Simulation summary

PET-OMat-S (machine-learned potential) gives ZrSi5C3Ge3 [P3m1] an E_form of 0.13 eV atom⁻¹.
PBEsol predicts that NaCl-type indium monotelluride (at a pressure of 1 GPa) has an average DOS within approximately ±0.2 eV of the Fermi level of 0.485 states/eV per atom.
BLYP predicts that Fe4CoPt5 [P4/mmm] has a net spin moment of 1.49 Bohr magnetons per atom.
PET-OMat-S (machine-learned potential) gives TiSiO4 [F-43m] a mean atomic volume of 21.0 A^3/atom.
PBE gives SnGeSiN4 [Pm] (-0.5% biaxial strain in the (100) plane) a strain-induced change in total energy of 0.521 meV/atom and a ⟨σ_∥⟩ (tension positive) of -1.181 GPa.
SevenNet-0 (machine-learned potential) predicts that sodium scandium tetrafluoride (NaScF4) [R-3m] has an E_form of -3.51 eV atom⁻¹.
PET-OMat-S (machine-learned potential) gives ordered Zn0.5Hg0.5S [P3m1] a bulk modulus B of 58 GPa.
PBE predicts that In2Al4AsPSb4 [P3m1] (remark: doubtful) has an isotropic shear modulus μ (Hill approximation) of 22.11 GPa, a Young's modulus E in the Hill approximation of 57.63 GPa, an elastic modulus C11 of 76.52 GPa, an elastic modulus C12 of 40.57 GPa, an elastic modulus C13 of 26.27 GPa and an elastic modulus C33 of 100.9 GPa.
PET-OMat-S (machine-learned potential) predicts that Fe2Co3Au3 [P4mm] has an isotropic shear modulus μ (Hill approximation) of 48.53 GPa, a Young's modulus E in the Hill approximation of 131.5 GPa, an elastic modulus C11 of 201.9 GPa, an elastic modulus C12 of 127.8 GPa, an elastic modulus C13 of 131.6 GPa and an elastic modulus C33 of 175.2 GPa.
r2SCAN predicts that LaScGe [I4/mmm] (remark: doubtful: it includes the strain energy of another functional's geometry) has an E_form of -0.81 eV atom⁻¹.
PET-MAD-S 1.6 (machine-learned potential) gives SbNbBi2Br2 [P-6m2] (remark: doubtful: it includes the strain energy of another functional's geometry) an E_form of -0.06 eV atom⁻¹.
SevenNet-l3i5 (machine-learned potential) predicts that cobalt monogermanide (CoGe) [P63/mmc] has a relative energy vs. the C2/m polymorph of 110.1 meV/atom.
PBE gives L12 PdCu3 [Pm-3m] an average DOS within approximately ±0.2 eV of the Fermi level of 0.358 states/eV per atom, an isotropic shear modulus μ (Hill approximation) of 47.96 GPa, a Young's modulus E in the Hill approximation of 129.7 GPa, an elastic modulus C11 of 180.6 GPa, an elastic modulus C12 of 128.8 GPa and an elastic modulus C44 of 72.41 GPa.
PBEsol predicts that Ga3Al2Sb3Bi2 [R3m] (-1% equibiaxial strain in (0001)) has an ε_⊥ (normal to the (0001) plane) of 0.526 %.
PBEsol gives a 2D form of W3S4Se2 (strained +1.5% along both in-plane axes) a calculated smallest direct gap of 1.666 eV.
r2SCAN predicts that WNb2Mo3Co7 [R3m] has a net spin moment of 0.87 Bohr magnetons per atom.
PBE predicts that a 2D form of ScSbS3 has a calculated smallest direct gap of 1.719 eV.
RPBE gives ordered GaP0.8Sb0.2 [I-4] (remark: doubtful: it includes the strain energy of another functional's geometry) an E_form of -0.31 eV atom⁻¹.
PBEsol predicts that fcc cobalt has a mean atomic volume of 10.4 A^3/atom. Experiment gives it a volume of 11.13 Å³/atom (291 K, diffraction).
SevenNet-0 (machine-learned potential) predicts that Nb2MnCoSb2 [R3m] has a bulk modulus B of 152 GPa.
PBEsol predicts that Sn4GeSi7 [Pm] (-3% equibiaxial strain in (001)) has a calculated band gap of 0.00 eV.
PBEsol predicts that Ra2SrP2O8 [R-3m] has a hole eff. mass (directional harmonic avg.) of 2.389 m_0.
PBE gives Cu2Cd2N [P4/mmm] an average DOS within approximately ±0.4 eV of the Fermi level of 0.352 states/eV per atom.
PBE predicts that Pb2F2ClBr [P4mm] (under uniaxial strain of +3% in the [100] direction, other dimensions fixed) has an average electron effective mass of 0.47 m_0.